crystal, space group, case, method, remark, result, experiment
SrLa2Te2F4, I4/mmm, -, optPBE-vdW, -, computed smallest valence-to-conduction band gap at the same k-point 0.928 eV, -
In2BP3, I-4m2, -1.5% biaxial strain in the (001) plane, M11, -, computed smallest valence-to-conduction band gap at the same k-point 5.516 eV, -
Rb3AuI2, Immm, -, DD-r²SCANH, -, computed smallest valence-to-conduction band gap at the same k-point 5.268 eV, -
ordered Sc0.5Ga0.5N, R3m, -, B3PW91, -, computed smallest valence-to-conduction band gap at the same k-point 3.694 eV, -
MgZrIrTl, F-43m, -, CAM-B3LYP, -, computed smallest valence-to-conduction band gap at the same k-point 3.956 eV, -
YInO3, Pnma, -, DSH+SOC, -, computed smallest valence-to-conduction band gap at the same k-point 5.422 eV, -
LiYCl4, C2/m, +2% uniaxial strain along [010], HSE06+D3, -, computed smallest valence-to-conduction band gap at the same k-point 5.410 eV; strain energy Es 1.313 meV per atom; uniaxial stress (tension positive) 0.924 GPa, -
Ca2SnGeS4, P2/m, on the lattice of Ca2SnGeSe4, GW (G₀W₀@HSE06), -, computed smallest valence-to-conduction band gap at the same k-point 2.176 eV, -
Al3BN3P, P3m1, -, DFT (PBEsol), -, computed smallest valence-to-conduction band gap at the same k-point 1.414 eV, -
W3MoSe2Te6, P3m1, -, r²SCANh, -, computed smallest valence-to-conduction band gap at the same k-point 0.632 eV, -
MgV2O6 (magnesium metavanadate), C2/m, -1.2% uniaxial strain along [100], DFT (PBEsol), doubtful: a label or description may not fit the structure that was computed, computed smallest valence-to-conduction band gap at the same k-point 2.755 eV, -
Al3BNP3, Cm, at 2 GPa, HSE06 hybrid DFT, -, computed smallest valence-to-conduction band gap at the same k-point 0.927 eV, -
CsGeSbBr6, P312, on the lattice of CsSnSbBr6, r²SCAN0, -, computed smallest valence-to-conduction band gap at the same k-point 4.137 eV, -
AgCuZnSiS4, I-4, -, HSE03+SOC, -, computed smallest valence-to-conduction band gap at the same k-point 2.140 eV; hole eff. mass (directional harmonic avg.) 0.658 m_e; GH 28.23 GPa; Young's modulus (Voigt–Reuss–Hill average) 74.85 GPa; elastic stiffness constant C11 97.09 GPa; elastic stiffness constant C12 60.26 GPa, -
GaN (gallium nitride), -, -2.4% uniaxial strain along [1-100], B3LYP, -, computed smallest valence-to-conduction band gap at the same k-point 3.523 eV, "unstrained GaN (wurtzite, P63mc): band gap 3.4 eV (at Γ)"
3R-tungsten diselenide, R3m, -, DD-r²SCANH+SOC, -, computed smallest valence-to-conduction band gap at the same k-point 1.743 eV, WSe2 (P63/mmc): smallest direct gap 1.62 eV (spectroscopic ellipsometry)
chalcopyrite Ga0.5Al0.5As, I-42d, -, HSE06 hybrid DFT, -, computed smallest valence-to-conduction band gap at the same k-point 2.107 eV, -
Rb2AcBiS4, P2/m, at 2 GPa, r2SCAN meta-GGA, -, computed smallest valence-to-conduction band gap at the same k-point 2.510 eV, -
ordered In0.25Al0.75As, R3m, -, r²SCAN+rVV10, -, computed smallest valence-to-conduction band gap at the same k-point 1.490 eV, -
Au2CdSiS4, Pmn21, on the lattice of Au2ZnSiS4, DFT (PBEsol), -, computed smallest valence-to-conduction band gap at the same k-point 1.430 eV, -
NaScO2, I41/amd, -, vdW-DF3-opt1, -, computed smallest valence-to-conduction band gap at the same k-point 3.500 eV, -
InCl, Cmcm, +0.75% biaxial strain in the (001) plane, DD-RSH-CAM, -, computed smallest valence-to-conduction band gap at the same k-point 2.149 eV, -
Cd3In3P3Se2S, Cm, -, HSE06 hybrid DFT, -, computed smallest valence-to-conduction band gap at the same k-point 1.423 eV, -
SnNb2O6, C2/c, "-4.5% biaxial strain in the (001) plane, other dimensions held", r²SCAN+D3(BJ)-ATM, -, computed smallest valence-to-conduction band gap at the same k-point 1.693 eV, -
MgTe, R3m, -0.5% biaxial strain in the (0001) plane, PBEsol+D3(BJ), -, computed smallest valence-to-conduction band gap at the same k-point 2.546 eV, unstrained MgTe (F-43m): band gap 3.6 eV
ordered Ga0.5Al0.5Se, P-6m2, on the lattice of GaAlTe2, DD-RSH-CAM, -, computed smallest valence-to-conduction band gap at the same k-point 1.444 eV, -
brookite (titanium dioxide), -, +2.25% shear strain between [100] and [001], N12, -, computed smallest valence-to-conduction band gap at the same k-point 2.336 eV, "unstrained TiO2 (brookite, Pbca): band gap 3.2 eV (approximate)"
MgCa2F6, P-31m, -3% uniaxial strain along [0001], N12-SX, -, computed smallest valence-to-conduction band gap at the same k-point 9.178 eV, -
MgZrO3 (magnesium zirconate), R-3c, -, DD-r²SCANH, -, computed smallest valence-to-conduction band gap at the same k-point 6.722 eV, -
Cs2SiS3, C2/m, -0.75% uniaxial strain along [010], DFT-LDA, -, computed smallest valence-to-conduction band gap at the same k-point 2.803 eV, -
ZrRu2Si, Fm-3m, "-3% uniaxial strain along [001], other dimensions held", vdW-DF-cx, doubtful: the gap is so narrow that the bands may be crossed or inverted, computed smallest valence-to-conduction band gap at the same k-point 0.171 eV, -
In2GaP2As, Cm, -, HSE12+SOC, -, computed smallest valence-to-conduction band gap at the same k-point 1.396 eV, -